According to PBE, La2MoSbSe2 (space group P-4m2) (under an applied pressure of 2 GPa) has a volume of 25.9 Å³/atom.

At the LDA level, TlAsGe2N4 (space group I-4) shows a volume of 13.7 Å³/atom.

At the SevenNet-0+D3(BJ) (machine-learned potential) level, PbSc2ZrO6 (space group P4/mmm) shows a volume of 12.7 Å³/atom.

According to PET-OMAD-S+D3(BJ) (machine-learned potential), Ge5SiN8 (space group I-4) has a volume of 10.8 Å³/atom.

At the MACE-MPA-0 (machine-learned potential) level, BaFeCoAs2 (space group I-4m2) shows a volume of 19.8 Å³/atom.

Experimentally, PtGa2 (Fm-3m) has a volume of 17.21 Å³/atom (diffraction). At the PBEsol level, CaF2-type PtGa2 shows a volume of 17.3 Å³/atom.

At the PBE level, ScAlN2 (space group P3m1) shows a volume of 12.5 Å³/atom.

At the optB86b-vdW level, AgBSi (space group P63/mmc) (under an applied pressure of 2.5 GPa) shows a volume of 13.8 Å³/atom.

When unstrained SrTiO3 (Pm-3m) is measured, the volume is 11.91 Å³/atom (diffraction). According to PET-OMat-S (machine-learned potential), cubic SrTiO3 (space group Pm-3m) (-0.5% uniaxial deformation along [001]) has a volume of 12.2 Å³/atom.

Experiment gives CuBr (P63mc) a volume of 23.77 Å³/atom (diffraction). According to AM05, wurtzite CuBr has a volume of 22.6 Å³/atom.

According to PBEsol, Ti2Ge (space group Fd-3m) has a volume of 17.4 Å³/atom.

According to LDA, chalcopyrite BeSnAs2 has a volume of 21.5 Å³/atom.

As measured, SnF2 (P212121) has a volume of 18.11 Å³/atom (diffraction). According to LDA, gamma-SnF2 has a volume of 16.1 Å³/atom.

According to PET-OMAD-S (machine-learned potential), Cs2SnGeI6 (space group P4/m) has a volume of 42.3 Å³/atom.

At the PBE level, IrAgCdSn (space group P21) (+0.8% biaxial strain in the (100) plane) shows a volume of 19.5 Å³/atom.

According to PBEsol, ScNbMo2Fe2 (space group Imm2) (+0.5% uniaxial deformation along [010]) has a volume of 14.9 Å³/atom.

At the PBE+U level, Eu10RuHg3 (space group P63/mmc) shows a volume of 35.3 Å³/atom.

Measurements on unstrained Ag2CO3 (P21/m) find a volume of 12.57 Å³/atom (diffraction). According to WC, monoclinic Ag2CO3 (-2.4% uniaxial deformation along [010]) has a volume of 12.0 Å³/atom.

Experimentally, unstrained PtAl2 (Fm-3m) has a volume of 17.20 Å³/atom (diffraction). According to PET-OMAD-S (machine-learned potential), fluorite-type PtAl2 (space group Fm-3m) (-2% biaxial strain in the (001) plane) has a volume of 16.8 Å³/atom.

According to EAM (force field), TaWAl10 (space group P312) (+1.2% uniaxial deformation along [11-20]) has a volume of 16.9 Å³/atom.

At the Stillinger-Weber (force field) level, HgZnSTe (space group R3m) shows a volume of 26.0 Å³/atom.

When unstrained Ti3Sb (Pm-3n) is measured, the volume is 17.76 Å³/atom (diffraction). According to SevenNet-0 (machine-learned potential), Ti3Sb (space group Pm-3n) (-2.4% uniaxial strain along [001]) has a volume of 17.7 Å³/atom.

According to MACE-MPA-0 (machine-learned potential), VMnP (space group P4/nmm) (ε_biax = +1% in the (110) plane) has a volume of 12.0 Å³/atom.

In experiments on Mo2B (I4/mcm), the volume is 12.15 Å³/atom (diffraction). At the SevenNet-l3i5 (machine-learned potential) level, CuAl2-type Mo2B shows a volume of 12.3 Å³/atom.

According to PBEsol, InSbS4 (space group Cmmm) (under an applied pressure of 4 GPa) has a volume of 22.1 Å³/atom.

At the r²SCAN level, TaNb4N5 (space group P-6m2) (-1% uniaxial deformation along [11-20]) shows a volume of 10.8 Å³/atom.

According to MACE-MPA-0 (machine-learned potential), Sn4STe3 (space group Pm) has a volume of 31.9 Å³/atom.

According to PET-MAD-S 1.6 (machine-learned potential), Pd2CuIn (space group P-6m2) has a volume of 17.8 Å³/atom.

At the PBEsol level, Sb2S (space group Cmce) (under an applied pressure of 6 GPa) shows a volume of 22.2 Å³/atom.

According to MACE-MPA-0 (machine-learned potential), monoclinic Li2ZrO3 (space group C2/c) (ε_biax = -0.5% in the (001) plane) has a volume of 10.4 Å³/atom.

When NaV2O4 (C2/c) is measured, the volume is 11.58 Å³/atom (293 K, diffraction). At the r²SCAN level, NaV2O4 (space group Fd-3m) shows a volume of 11.1 Å³/atom.

According to PET-OMat-S (machine-learned potential), Pb3HfNb2O9 (space group Cmmm) (ε_biax = +1% in the (001) plane) has a volume of 14.2 Å³/atom.